DFT results

Calculations on SnS2 (tin disulfide) [I-42d] with DFT-PBE yield a volume of 30.9 Å³ per atom.
With DFT-PBEsol, we obtain for Ti3Ni [Pm-3m] a volume of 14.6 Å³ per atom.
Calculations on MgTa2O6 (magnesium tantalate) [Amm2] with DFT-PBEsol yield a volume of 17.1 Å³ per atom. Experimentally, MgTa2O6 (P42/mnm) has a volume of 11.38 Å³/atom (diffraction).
Calculations on Y4P3S [Pm-3m] with SevenNet-0 (machine-learned potential) yield a volume of 22.5 Å³ per atom.
Calculations on YF3 (yttrium fluoride) [P-3m1] with DFT-PBE yield a volume of 15.1 Å³ per atom. When YF3 (Pnma) is measured, the volume is 11.95 Å³/atom (diffraction).
Calculations on ScTaO4 (scandium tantalate) [Cmmm] with DFT-PBE yield a volume of 12.2 Å³ per atom.
With DFT-PBEsol, we obtain for zinc blende silicon carbide a volume of 10.3 Å³ per atom. As measured, it has a volume of 10.35 Å³/atom (diffraction).
Calculations on Cs2TeI6 [Fm-3m] with DFT (r2SCAN) yield a volume of 46.8 Å³ per atom.
With MACE-MPA-0 (machine-learned potential), we obtain for Pd2NiIr5Si8 [Cm] a volume of 14.3 Å³ per atom.
With DFT-PBEsol, we obtain for Ta2Nb2CN3 [C2/m] a volume of 10.5 Å³ per atom.
Calculations on NaBiO3 [R-3c] with DFT-PBEsol yield a volume of 13.3 Å³ per atom. Experimentally, NaBiO3 (R-3) has a volume of 14.30 Å³/atom (diffraction).
With MACE-MPA-0 (machine-learned potential), we obtain for GeSi5 [P2/m] a volume of 20.9 Å³ per atom.
With DFT-PBEsol, we obtain for Cs2MnH5F [I4mm] a volume of 18.8 Å³ per atom.
Calculations on Cd6ZnHgSe8 [P1] with PET-OMat-S (machine-learned potential) yield a volume of 29.2 Å³ per atom.
With rVV10, we obtain for 1T-tin diselenide [P-3m1] a volume of 27.0 Å³ per atom. In the lab, SnSe2 (P-3m1) shows a volume of 25.64 Å³/atom (diffraction).
Calculations on Pt2Mo-type VNi2 [Immm] with DFT-PBE yield a volume of 11.5 Å³ per atom. Measurements on it find a volume of 11.57 Å³/atom (diffraction).